Calculated properties

When tetragonal intermetallic MgTiZn (P4/nmm) is calculated with HSE06 (remark: without LO-TO splitting), the highest zone-center phonon frequency is 281 cm-1.
When Lu2RuNi3 (R-3m) is calculated with HSE06 (remark: without LO-TO splitting), the highest zone-center phonon frequency is 278 cm-1.
When tetragonal intermetallic Ti$_2$CuZn (I4/mmm) is calculated with PBEsol (remark: without LO-TO splitting), the highest zone-center phonon frequency is 292 cm-1.
Experimentally, CdIn2Te4 (I-42m) has a highest zone-centre phonon of 169 cm⁻¹ (infrared reflectivity). When tetragonal cadmium indium telluride CdIn$_2$Te$_4$ (I4/m) is calculated with r2SCAN (remark: without LO-TO splitting), the highest zone-center phonon frequency is 187 cm-1.
We ran PBEsol on monoclinic palladium platinum selenide PdPt$_3$Se$_4$ (C2/m) (remark: without LO-TO splitting) and found that its highest zone-center phonon frequency is 221 cm-1.
When Li2TeIBr5 (Cm) is calculated with rVV10 (remark: without LO-TO splitting), the highest zone-center phonon frequency is 262 cm-1.
When orthorhombic NiSbSe (Pmn2$_1$) is calculated with PBEsol (remark: without LO-TO splitting), the highest zone-center phonon frequency is 237 cm-1.
We ran HSE06 on alpha-AlAsO$_4$ (remark: without LO-TO splitting) and found that its highest zone-center phonon frequency is 1049 cm-1.
We ran r2SCAN on Cd5SSe3Te (R3m) (-1.2% uniaxial strain along [11-20]) (remark: without LO-TO splitting) and found that its highest zone-center phonon frequency is 276 cm-1.
We ran PBEsol on rhombohedral InGa$_2$BSb$_4$ (R3m) (remark: without LO-TO splitting) and found that its highest zone-center phonon frequency is 527 cm-1.
We ran MACE-MPA-0 (machine-learned potential) on tetragonal Ca$_3$BN$_3$ (P4/mmm) (remark: without LO-TO splitting) and found that its highest zone-center phonon frequency is 1707 cm-1.
When β-AuSe (C2/m) (+1% uniaxial strain along [001]) is calculated with r2SCAN+D3(BJ) (remark: without LO-TO splitting), the highest zone-center phonon frequency is 228 cm-1.